Computed values

compound & space group & system & functional & remark & result & observed \\
\hline
Ti2TaAlC2 & P-3m1 & - & DFT (PBEsol) & - & density of states within about 0.4 eV of the Fermi energy 0.331 states/eV per atom & - \\
Mn$_3$FeP$_2$ & No. 6 & point defect Cr$_\text{Fe}$, 1 in 4 & EV93 & doubtful & density of states within about 0.4 eV of the Fermi energy 0.749 states/eV per atom; spin polarisation in the vicinity of the Fermi level -1.82 %; cell spin magnetic moment 0.279 μ_B; largest atomic spin magnetic moment 3.208 μ_B & - \\
CsBrF$_6$ & No. 166 & (11$\bar{2}$0) slab, 14.4 Å film & DFT (PBEsol) & - & IP 8.03 eV & - \\
VCo$_3$Si$_5$ & No. 119 & neutral vanadium-on-cobalt antisite defect (next to 8 Si), 36-atom cell, from the pure elements & vdW-DF2 & doubtful: it includes the strain energy of another functional's geometry & ΔE$_f$ 2.90 eV & - \\
La$_2$Ni$_4$AuSb$_3$ & No. 115 & point defect Va$_\text{La}^{×}$, 30-atom cell, from the pure elements & r2SCAN+rVV10 & doubtful: it includes the strain energy of another functional's geometry & ΔE$_f$ 4.79 eV & - \\
ordered Zr$_3$In$_{0.5}$Al$_{0.5}$ & No. 200 & point defect Al$_\text{In}^{×}$, 32-atom cell, from the pure elements & DFT (PBEsol) & - & ΔE$_f$ 0.05 eV & - \\
MgAuSb & No. 119 & point defect Te$_\text{Sb}$, under -2% of biaxial strain in the (001) plane, 1 in 8 & r2SCAN meta-GGA & - & density of states within about 0.4 eV of the Fermi energy 0.192 states/eV per atom & - \\
Au$_3$Ag$_2$In$_3$ & No. 12 & point defect Au$_\text{In}^{×}$ (next to 3 Ag, 5 Au and 2 In), 24-atom cell, from the pure elements & SevenNet-0 (machine-learned potential) & - & ΔE$_f$ -0.01 eV & - \\
Lu$_2$Ge$_2$O$_7$ & No. 12 & - & r2SCAN+D3(BJ) & - & volume 13.5 Å³/atom & Lu2Ge2O7 (P41212): volume 12.57 Å³/atom (diffraction) \\
AgCdAlTe3 & Cm & (010) surface, 11.1 Å film & HSE06 hybrid DFT & - & IP 5.75 eV & - \\
InGa$_2$BAs$_4$ & No. 8 & (010) slab, 3.9 Å film & HSE06 hybrid DFT & - & computed direct band gap 2.301 eV & - \\
RbLiO & No. 62 & (100) slab, 9.7 Å film & WC & - & IP 2.10 eV & - \\
HfZrCN & No. 119 & point defect Hf$_\text{Zr}^{×}$ (next to 4 C and 2 N), 32-atom cell & HSE06 hybrid DFT & - & density of states within about 0.4 eV of the Fermi energy 0.199 states/eV per atom & - \\
CaPtGa & P-6m2 & - & HISS & - & density of states within about 0.2 eV of the Fermi energy 0.465 states/eV per atom; ⟨v$_F$⟩ 8.048 10⁵ m/s & - \\
Ca2Ru2BC & P4mm & - & DFT (PBEsol) & - & Debye characteristic temperature from elastic data 338.9 K & - \\
La$_3$ScN$_2$O$_3$ & No. 8 & - & MACE-MPA-0+D3(BJ) (machine-learned potential) & - & volume 17.3 Å³/atom & - \\
Rh3Pt7 & C2/m & - & DFT (PBEsol) & - & volume 14.6 Å³/atom & - \\
trigonal LiNbO$_3$ & - & point defect H$_\text{O}$, 1 in 24 & HSE06 hybrid DFT & doubtful & computed widest DOS gap near the Fermi level E$_F$ 3.713 eV; cell spin magnetic moment 1 μ_B; largest atomic spin magnetic moment 0.277 μ_B & undoped LiNbO3 (trigonal, R3c): band gap 4.2 eV (single crystal) \\
V$_3$Pd$_4$ & No. 191 & point defect Va$_\text{V}^{×}$, 28-atom cell, Pd-rich & HSE06 hybrid DFT & doubtful: it includes the strain energy of another functional's geometry & ΔE$_f$ 1.12 eV & - \\
YbFe2 & P63/mmc & Co substituting for Fe (site 1 of 2), 12.5% Co & mBEEF & 4f moments left out & density of states within about 0.4 eV of the Fermi energy 0.972 states/eV per atom; spin polarisation in the vicinity of the Fermi level -62.19 %; cell spin magnetic moment 17.23 μ_B; largest atomic spin magnetic moment 2.440 μ_B & - \\
Fe$_3$Si$_4$ & No. 12 & (010) slab, 9.0 Å film & DFT (PBEsol) & doubtful & specific surface energy 2.15 J/m2 & - \\
LaYInGa & No. 99 & (110) slab, 7.8 Å film & r2SCAN meta-GGA & - & E$_{vac}$ − E$_F$ 3.48 eV & - \\
LaSeO3F & P21/m & (001) surface, 13.4 Å film & DFT (PBEsol) & - & computed E$_{gap}$ 3.96 eV & - \\
La$_2$OS$_2$ & No. 36 & (010) slab, 7.6 Å film & HSE06 hybrid DFT & - & specific surface energy 0.82 J/m2 & - \\